Simulation summary

Compound  Symmetry  Case  Method  Remark  Result  lab value
CoNiSi  #156  -  GGA-PBEsol  -  ΔEf -0.5 eV atom⁻¹  -
TaPtSi4  #38  -  GGA-PBEsol  -  theoretical density 9.403 g/cm³; average nearest-neighbor distance ⟨dNN⟩ 2.554 Å; a-axis lattice constant 4.335 Å; b 3.369 Å; c-axis lattice parameter 11.81 Å; avg. NN distance at the Ta site (10 neighbors) 2.705 Å  -
Tl4PbTe3  #140  -  DFT-LDA  -  ΔEf -0.3 eV atom⁻¹  -
GdCrO3  #62  -  PBE+U  -  a-axis lattice constant 5.625 Å; b 7.720 Å; c-axis lattice parameter 5.377 Å  a = 3.795 Å (perovskite, cubic or pseudocubic cell, on the paper's own axes)
Na2MnO3  #12  -  GGA-PBE  not the ground state  ΔEf -1.7 eV atom⁻¹  -
Cu2InGaO4  #164  -  MACE-MPA-0 (machine-learned potential)  -  single-crystal elastic constant C44 27.29 GPa; Poisson's ratio (Voigt–Reuss–Hill average) 0.347; aggregate compressional wave velocity VP 5.579 km s⁻¹; isotropic aggregate VS 2.697 km s⁻¹; Debye temperature ΘD from the average sound velocity 384.4 K  -
TaGeC2  #156  -  GGA-PBE  -  ΔEf 0.2 eV atom⁻¹  -
ordered W0.75Mo0.25S2  #25  +0.8% equibiaxial strain in (010)  rev-vdW-DF2  doubtful  electron band mass 0.64 m₀  -
Pb7SSe3Te3  #8  -  r²SCAN  -  ΔEf -0.6 eV atom⁻¹  -
Cs2PbCl3I3  #160  -  GGA-PBE  -  ΔEf -1.3 eV atom⁻¹  -
VH2  I4/mmm  on the lattice of CrH2  PET-OMat-S (machine-learned potential)  -  highest Gamma-point phonon wavenumber of the calculated cell 1465 cm-1  -
ordered SnS0.75Se1.25  #8  -1% equibiaxial strain in (100)  PBE+D3(BJ)  -  average volume per atom 24 A^3/atom  -
GeSi2O6  C222  -  GGA-PBE  -  ΔEf -2.4 eV atom⁻¹  -
Fe3NiO4  #47  +1% equibiaxial strain in (001)  GGA-PBEsol  -  computed band gap 0.0 eV  -
PtIr2Al6  #47  -  PW91  -  near-Fermi-level density of states (DOS, window half-width ≈ 0.2 eV) 0.394 states/eV per atom  -
FePd2Pt  #47  -  PET-OMat-S (machine-learned potential)  -  average volume per atom 14 A^3/atom  -
SiO2  #180  -3% equibiaxial strain in (0001)  PET-OMat-S+D3(BJ) (machine-learned potential)  -  elastic strain energy 10.73 meV/atom; ⟨σ∥⟩ (tension positive) -4.098 GPa  -
Pb2MnHgO4  #123  at 2.5 GPa  GGA-PBE  -  a-axis lattice constant 3.729 Å; c-axis lattice parameter 9.614 Å; theoretical density 9.117 g/cm³; average nearest-neighbor distance ⟨dNN⟩ 2.200 Å; shortest Hg nearest-neighbour distance 2.880 Å; longest Hg bond length in the first coordination shell 2.880 Å  -
Ag2PbAsI  #156  -  MACE-MPA-0 (machine-learned potential)  -  modulus of rigidity (Hill average) 9.37 GPa; modulus of elasticity (Hill average) 25.42 GPa; single-crystal elastic constant C11 47.99 GPa; single-crystal elastic constant C12 25.00 GPa; single-crystal elastic constant C13 21.53 GPa; single-crystal elastic constant C33 36.60 GPa  -
Pd  Fd-3m  -  MEAM (force field)  -  bulk modulus B 160 GPa  Pd (Fm-3m): bulk modulus = 180.8 GPa (298 K, isothermal)
K2PdCl4  #123  +1.2% equibiaxial strain in (100)  r²SCAN  -  c-axis lattice parameter 4.126 Å; theoretical density 2.615 g/cm³; average nearest-neighbor distance ⟨dNN⟩ 2.585 Å; shortest K nearest-neighbour distance 3.241 Å; longest K bond length in the first coordination shell 3.261 Å; (100) out-of-plane strain -0.464 %  unstrained K2PdCl4 (P4/mmm): a = 7.075, c = 4.112 Å (X-ray diffraction), density = 2.67 g/cm³ (298 K)
ZrCoH3  #63  +3% biaxial strain in (001), no Poisson relaxation  GGA-PBE  -  magnetization M 0.2 μ_B/atom  -
NiAs-type MoN  #194  +1% equibiaxial strain in (0001)  GGA-PBE  -  near-Fermi-level density of states (DOS, window half-width ≈ 0.2 eV) 0.489 states/eV per atom; average band velocity magnitude at EF 6.747 10⁵ m/s; elastic strain energy 3.776 meV/atom; ⟨σ∥⟩ (tension positive) 6.277 GPa  -
CSi3O8  #5  -  GGA-PBEsol  -  modulus of rigidity (Hill average) 49.26 GPa; modulus of elasticity (Hill average) 97.74 GPa  -
LaIn2BO6  #155  in the LaGa2BO6 lattice  GGA-PBE  -  electron band mass 0.41 m₀  -
Cu3Co  #225  -  SevenNet-l3i5 (machine-learned potential)  not the ground state  min. optical phonon freq. at Γ (imag. as negative) 168.3 cm-1  -
TiO2(B)  #12  -  DFT-LDA  -  computed band gap 2.8 eV  band gap = 3.0 eV (TiO2 (B), n-type)
SnSe2  -  nanosheet, +2.4% in-plane uniaxial strain perpendicular to the shortest lattice vector  HSE06@PBE  -  electron affinity (EA) 5.2 eV  -
ZrMoO5  I4mm  at 5 GPa  GGA-PBEsol  -  average volume per atom 19 A^3/atom  -
4H-SiC  P63mc  -2.4% uniaxial strain along [0001]  revPBE  -  min. optical phonon freq. at Γ (imag. as negative) 193.4 cm-1  -
Sc4InN5  C2/m  -  PET-MAD-S 1.6 (machine-learned potential)  -  average volume per atom 12 A^3/atom  -
Li4TiO4  Cmcm  +1% uniaxial strain along [001], other dimensions held  PET-OMat-S+D3(BJ) (machine-learned potential)  -  elastic strain energy 0.492 meV/atom; stress along the uniaxial loading direction (positive for tension) 1.586 GPa  -